Computed values

crystal	symmetry	experiment	functional	result
Rb₂NiI₆	Fm3̄m	-	r²SCAN+rVV10	net magnetization 0.02 μB/atom
KMgI₃	P6₃/mmc	-	HSE06	calculated bandgap 3.67 eV
KBiPt₂O₆	Cm	-	r²SCAN+rVV10	ΔHf -0.94 eV atom⁻¹
LaAg₂	P6/mmm	-	r2SCAN	bulk modulus K 59 GPa
Cd₃MnTe₄	Pmm2	-	r²SCAN+rVV10	maximum atomic magnetic moment μ_max 4.36 μB; net magnetization 0.00 T; E(lowest non-FM order) − E(FM) -29 meV per magnetic atom
La₃In	I4/mmm	La3In (Pm-3m): band gap = 0 eV (a metal, no gap)	r2SCAN	calculated bandgap 0.00 eV
K₂CoI₂Br₂	P4̄	-	r²SCAN+U	average volume per atom 44.3 Å^3/atom
Al₃BO₆	Pmn2₁	-	r²SCAN+U	volumetric mass density 3.73 g/cm³